First-principles data

compound, space group, case, measured, method, E_form [eV/atom]
Cs1 Hf2 Se6, #71, -, -, r2SCAN+rVV10, -1.32
Ni2 P2 Zr1, #139, -, -, PBE, -0.87
olivine lithium iron phosphate, -, -, formation enthalpy -1616 kJ/mol (high-temperature drop calorimetry), r2SCAN+U, -2.36
Bi1 Ni3 Sb1 Se2, #166, -, -, r2SCAN, -0.16
Ba3 Cu1 N4 Nb1, #129, without spin polarization, -, r2SCAN, -0.84
RbNaGd2O4, Cmcm, -, -, PBE, -2.54
Ca4SeS3, Cmmm, -, -, r2SCAN, -2.42
As2 F4, #58, -, -, r2SCAN+D4, -1.85
Co1 Fe3 Hf1 Lu1, #160, -, -, r2SCAN, -0.20
Al12 Mg16 Sm1, #217, -, -, r2SCAN, -0.08
Ac2 Cs1 Cu1 Se4, #122, -, -, r2SCAN+rVV10, -1.76
Ca3 Mg3 Sb4, #156, -, -, r2SCAN, -0.95
Cu2 Eu4 S5, #164, -, -, PBE, -1.62
Lu2Hf2O7, P1, -, -, HSE06, -3.64
LiZrNi2H5, P4/mmm, -, -, PBEsol, -0.43
Cs5 F2 K1 O2, #1, -, -, r2SCAN, -1.78
Mo2 O6 Pb1, #123, -, -, r2SCAN, -1.94
Cu1 Ni3 O4, #221, -, -, r2SCAN, -1.02
Ag1 Cu3 S2, #4, -, -, r2SCAN, -0.16
Ca4 N5, #55, -, -, PBE, -0.61
B6 Li1 Y2, #191, -, -, r2SCAN, -0.41
Cl4 Fe1 Na2, #55, -, -, r2SCAN+U+rVV10, -1.71
Al1 La2 N1 O3, #107, -, -, r2SCAN, -3.06
CsMgP, P4/nmm, -, -, r2SCAN+rVV10, -0.81
Li3CuF6, R-3, -, -, r2SCAN, -2.59
Cu1 Mg1 Mn3 O8, #12, -, -, r2SCAN, -1.82
Li1 O6 Ta1 W1, #113, -, -, PBE, -2.46
LiAgPdI6, C2, -, -, r2SCAN+rVV10, -0.44
LiVF3, Cmc21, -, -, r2SCAN+U, -3.05
F6 K1 Nb1 V1, #47, -, -, r2SCAN+U+rVV10, -2.99
Rb2LiAlF6, R-3m, -, -, r2SCAN+rVV10, -3.52
O9 Tl8 V2, #166, -, -, r2SCAN, -1.41